Computed values

[r2SCAN+SOC] CuCdAlS3 (Cm): cell volume per atom = 20.5 Å3/atom
[SOGGA] CrNi5 (Cmmm): cell volume per atom = 10.4 Å3/atom
[DFT-LDA] CaCd2Se4Zn (R3m): cell volume per atom = 27.4 Å3/atom
[GFN1-xTB (tight binding)] ε-Ti2N (P42/mnm), -1% biaxial strain in the (110) plane: cell volume per atom = 12.2 Å3/atom [expt.: unstrained Ti2N (P42/mnm): volume 12.37 Å³/atom (diffraction)]
[DFT-LDA] F6InSb (R-3): cell volume per atom = 14.7 Å3/atom
[HSE] AlBCu2Se4 (I-4), -3% axial strain in the [001] direction: cell volume per atom = 19.3 Å3/atom
[SevenNet-l3i5 (machine-learned potential)] Ag2Ba2S2Se (C2/m), biaxially strained by +1.5% in the (001) plane: cell volume per atom = 29.5 Å3/atom
[r2SCAN+rVV10] Ba3SnO (Imma): cell volume per atom = 32.1 Å3/atom [expt.: Ba3SnO (Pm-3m): volume 32.34 Å³/atom (diffraction)]
[HSE12] AuCaGaIn (C2/m), 4.5 GPa: cell volume per atom = 20.5 Å3/atom
[r2SCAN+SOC] Ag2AsBa2Bi (P-6m2): cell volume per atom = 30.7 Å3/atom
[PET-OMat-S (machine-learned potential)] AsCu3S2Se2 (Cmm2): cell volume per atom = 20.3 Å3/atom
[DFT-LDA] Ba2CuS3 (Immm): cell volume per atom = 25.1 Å3/atom
[DFT-LDA] CdMoN2 (P63/mmc): cell volume per atom = 11.1 Å3/atom
[r2SCAN+SOC] N2NbY (P63/mmc): cell volume per atom = 12.2 Å3/atom
[GGA-PBEsol] Ge3C (R3m): cell volume per atom = 17.1 Å3/atom
[r2SCAN+rVV10] F2NaO2 (C2/m): cell volume per atom = 12.1 Å3/atom
[PET-MAD-S 1.6 (machine-learned potential)] karrooite (MgO5Ti2): cell volume per atom = 11.4 Å3/atom [expt.: volume 11.37 Å³/atom (diffraction)]
[r2SCAN+rVV10+SOC] HfNb3P4 (Pm-3m): cell volume per atom = 16.5 Å3/atom
[GGA-PBEsol] AgCd2Sc (Fm-3m): cell volume per atom = 19.1 Å3/atom
[HSE12s] Cd2Fe3Si (R-3m): cell volume per atom = 15.9 Å3/atom
[PET-OMAD-S (machine-learned potential)] Sn2Cu (C2/c) (remark: doubtful): cell volume per atom = 21.6 Å3/atom
[PET-OMAD-S (machine-learned potential)] Zn2Hg2SSeTe2 (Cmm2): cell volume per atom = 27.3 Å3/atom
[r²SCAN] ordered ScGa0.5Al0.5 (Fm-3m): cell volume per atom = 18.9 Å3/atom
[GGA-PBEsol] AsInS (P21/m), +2.4% axial strain in the [100] direction: cell volume per atom = 21.6 Å3/atom
[vdW-DF3-opt1] Au3F2S (Immm), +1.6% axial strain in the [100] direction: cell volume per atom = 16.8 Å3/atom
[PET-OMat-S (machine-learned potential)] ordered Mg0.5Cd0.5Se0.5Te0.5 (R3m), 3 GPa: cell volume per atom = 29.6 Å3/atom
[GGA-PBEsol] InB3Sb4 (P-4m2): cell volume per atom = 21.2 Å3/atom
[GGA-PBEsol] ordered PbS0.6Se0.4 (C2/m): cell volume per atom = 26.8 Å3/atom
[TM] Cs3F4Tl (R3m): cell volume per atom = 25.4 Å3/atom
[Stillinger-Weber (force field)] Cd5S2Se3 (I-4m2): cell volume per atom = 26.5 Å3/atom
[r2SCAN+rVV10] AgCd2CuLa2P4 (Cm): cell volume per atom = 21.7 Å3/atom
[GGA-PBEsol] Ca3N2 (P-3m1), biaxially strained by -1.2% in the (10-10) plane: cell volume per atom = 16.7 Å3/atom